Crystal & Space group & Case & Functional & Result & measured \\
\hline
Ba$_2$CoNiTe$_4$ & P4mm & - & SevenNet-l3i5 (machine-learned potential) & B$_0$ 36 GPa & - \\
HfZrC$_2$ & P4/mmm & - & GGA-PBEsol & density of states N(E) averaged over approximately E$_F$ ± 0.4 eV 0.154 states/eV per atom; total energy with respect to the R$\bar{3}$m-ordered phase 0.534 meV/atom & - \\
PdCrO$_2$ & C2/m & uniaxially strained by +1.5% along [010] & LDA & density of states N(E) averaged over approximately E$_F$ ± 0.4 eV 0.333 states/eV per atom; maximum atom-resolved spin moment 1.996 μ_B; strain energy E$_s$ 1.818 meV/atom; σ$_{uniaxial}$ (tensile > 0) 3.655 GPa & PdCrO2 (R-3m): ordered moment 2.2 μB (for Cr, at 2 K, by neutron diffraction, on a single crystal) \\
vacancy-ordered double perovskite rubidium hexabromostannate(IV) & Fm$\bar{3}$m & at a pressure of 3 GPa & HSE06@PBE & computed band gap 1.82 eV & - \\